Simulation summary

Crystal  Space group  Case  Theory  Calculated band gap [eV]  experimental value
In$_{2}$SeS(100)  Pmn2$_{1}$  slab thickness = 8.1 Å  HSE06@PBE  1.54  -
SnGe3Si2N8  Pm  -  DFT (PBE)  1.95  -
CrSiTe$_{3}$ (chromium silicon tritelluride)  R$\bar{3}$  nanosheet, 2-layer stack  HSE06 hybrid DFT  0.93  bulk CrSiTe3 (layered rhombohedral R-3): band gap 0.4 eV (single crystal, 300 K, UV-visible absorption)
GaS  P-6m2  sheet, 2 layers  PBE+D3(BJ)  2.08  GaS (2H hexagonal, P63/mmc): band gap 2.7 eV (few layers, 5 layers, spectroscopic imaging ellipsometry)
cubic lithium iodide(110)  -  slab thickness = 12.8 Å  PBEsol+D3  3.77  bulk LiI (Fm-3m): optical gap 5.94 eV (lowest exciton peak)
Ga2SeS  C2/m  -  HSE06@PBE  2.01  -
Al$_{2}$TeSe  R3m  -  HSE06@PBE  1.42  -
TiS$_{3}$ (titanium trisulphide)  P2$_{1}$/m  nanosheet, layer count 1  DFT-LDA  0.16  bulk TiS3 (P21/m): band gap 0.9 eV (77 K, photocurrent spectroscopy)
CoAl2  P2/m  (001) surface, 12.7 Å film  DFT (PBE)  0.00  -
sinoite (disilicon dinitride oxide)  -  -  HSE06 hybrid DFT  6.39  -
SnGe2Te3  Cm  -  HSE03  0.46  -
Pt$_{3}$Se$_{4}$S$_{2}$  R3  nanosheet, 2-layer stack  DFT-LDA  0.26  -
wurtzite zinc monosulfide  P6$_{3}$mc  -  DFT (PBEsol)  1.94  band gap 3.91 eV (2H, 2 K, gap at Gamma)
AlN  F-43m  (110) surface, 10.8 Å film  RPBE  2.65  bulk AlN (zincblende, F-43m): band gap 5.34 eV
MgCaCl$_{4}$  P2/m  -  PBE+D3  4.93  -
Hf$_{2}$SnSiO$_{8}$  Pm  -  HSE06@PBE  4.65  -
HfO2  Pca21  -  revTPSS  4.46  HfO2 (phase not stated): band gap 5.9 eV
fluorite-type strontium difluoride  -  -  vdW-DF  6.58  -
BiSbSeTe$_{2}$  -  nanosheet  HSEsol  1.12  -
ZrMo$_{2}$N$_{3}$  Cmc2$_{1}$  -  rSCAN  0.00  -
Cd$_{2}$ZnSe$_{3}$  I$\bar{4}$m2  -  DFT (PBE)  0.62  Cd2ZnSe3 (alloy, P63mc): band gap 1.99 eV (295 K, photoluminescence)
SrFI  P4/nmm  nanosheet, layer count 1  r2SCAN+D4+SOC  4.91  -
Cd$_{5}$HgS$_{3}$Te$_{2}$Se  Pm  -  DFT (PBEsol)  0.00  -
InP (indium monophosphide)  -  thin film exposing the (110) face, thickness ≈ 10 Å, Ga substituted for the outermost In  PW91  0.00  -